Calculated properties

Pb2ZrTiO6 (Pmm2), biaxial ε∥ = -2.4%, (010) plane / PET-MAD-S 1.6 (machine-learned potential) / mean atomic volume 13.3 Å³ per atom
MgGeN2 (P3m1) / r²SCAN (remark: doubtful: it includes the strain energy of another functional's geometry) / E_f -0.49 eV/atom
In2NP (P3m1) / GGA-PBEsol / E_f 0.05 eV/atom
Pb8C7Ge (P3m1), P = 4 GPa / GGA-PBE / DOS within ~0.4 eV of EF 0.181 states/eV per atom
Pb2CdWO6 (Imm2) / HSE06@PBE / calculated smallest direct gap 4.646 eV
Tl6TeO6 (R-3), uniaxially strained by +1.5% along [1-100] / GGA-PBE / mean atomic volume 23.6 Å³ per atom
C40 VSi2, uniaxially strained by -3% along [11-20] / PET-OMat-S (machine-learned potential) / mean atomic volume 12.5 Å³ per atom [measured: unstrained VSi2 (P6422): volume 12.82 Å³/atom (diffraction)]
CdZnSnO4 (Imma), biaxial ε∥ = +1.6%, (010) plane / GGA-PBEsol / mean atomic volume 13.1 Å³ per atom
BaPbHf2O6 (P4/mmm) / SevenNet-l3i5 (machine-learned potential) (remark: without LO-TO splitting) / highest Γ-point phonon frequency 710 1/cm
MgCd4O5 (I-4) / GGA-PBE / CBM effective mass 0.09 m_0
SrCaNb2O6 (P4/mmm) / MACE-MPA-0 (machine-learned potential) / mean atomic volume 13.4 Å³ per atom
Sc3AlN4 (P4/mmm) / GGA-PBE (remark: without LO-TO splitting) / highest Γ-point phonon frequency 731 1/cm
SrZrSe3 (P63/mmc) / r²SCAN (remark: doubtful) / DOS within ~0.2 eV of EF 0.092 states/eV per atom
TaWN2 (P3m1) / vdW-DF-C09 / DOS within ~0.2 eV of EF 0.610 states/eV per atom
Ru4GeSi (P-6m2) / r2SCAN+rVV10 (remark: doubtful: it includes the strain energy of another functional's geometry) / E_f -0.03 eV/atom
FeCd13 (C2/m) / PET-OMat-S (machine-learned potential) / Hill shear modulus 11.23 GPa / Young's modulus (Voigt–Reuss–Hill average) 31.21 GPa / VRH Poisson's ratio 0.390 / polycrystalline P-wave velocity 2.745 km/s / transverse sound velocity vt of the polycrystalline aggregate 1.166 km/s / θD from elastic constants 140.5 K